Computed values

[DFT-r2SCAN] TiSiC2 in P3m1: hole effective mass mh* harmonically averaged over directions = 0.352 m₀
[DFT-r2SCAN] In2Ga2AsP3 in No. 160, at 2 gigapascals: a-axis lattice constant = 3.998 angstrom, lattice parameter c = 40.15 angstrom, mass density = 4.813 g cm⁻³, nearest-neighbor distance averaged over all atoms = 2.368 angstrom, shortest P–X distance (X in the first shell) = 2.179 angstrom, longest P–X distance (X = first-shell neighbor) = 2.437 angstrom
[HSEsol] WC-type NbN: atomic volume = 10.5 Å³/atom; vs experiment: volume 10.44 Å³/atom (diffraction)
[DFT-r2SCAN] NiAuPb2 in No. 164, biaxial ε∥ = -1.2%, (10-10) plane: atomic volume = 21.6 Å³/atom
[DFT-PBEsol] MgPd2Cd3 in P6/mmm: atomic volume = 19.6 Å³/atom
[DFT-r2SCAN] BaPt2Zn2 in No. 139, at 1 gigapascals: change in cell volume = -1.081 %
[r²SCAN+D3(BJ)] LuSeF in No. 129: ε∞ (isotropic average) = 6.266, orientationally averaged refractive index in the long-wavelength limit = 2.503
[DFT-HSE06] SrPd2P2 in P4/mmm: formation energy per atom = -0.95 eV atom⁻¹
[DFT-PBEsol] BeCd2STe2 in No. 8 (remark: without LO-TO splitting): highest optical phonon frequency at Γ = 555 cm-1
[DFT-PBEsol] MgCd4S2Se3 in No. 44, biaxial ε∥ = -1.5%, (001) plane: energy relative to the unstrained structure = 1.697 meV per atom, mean in-plane stress (negative in compression) = -0.698 GPa
[TM] RbCdIrBr6 in No. 149: formation energy per atom = -0.97 eV atom⁻¹
[DFT-r2SCAN] K2Ag2ThS4 in No. 12, ε_[100] = -0.8%, uniaxial: energy relative to the unstrained structure = 0.357 meV per atom, applied uniaxial stress (σ > 0 for tension) = -0.568 GPa
[optB88-vdW+SOC] Nb3Mn2Fe in No. 123: calculated VBM–CBM gap = 0.00 eV
[rVV10] LuSbI6 in No. 5, biaxial ε∥ = +1%, (001) plane: lowest zone-center optical phonon frequency (negative if imaginary) = 34.22 cm-1
[r²SCAN+D3(BJ)-ATM] NiAs-type MgTe, shear strain of +3% between the [1-100] and [11-20] directions: energy relative to the unstrained structure = 1.834 meV per atom, σ_shear = 0.756 GPa
[AK13] KLi2PS4 in No. 121: ε∞ (isotropic average) = 3.290, orientationally averaged refractive index in the long-wavelength limit = 1.814, birefringence Δn (ne − no) = -0.001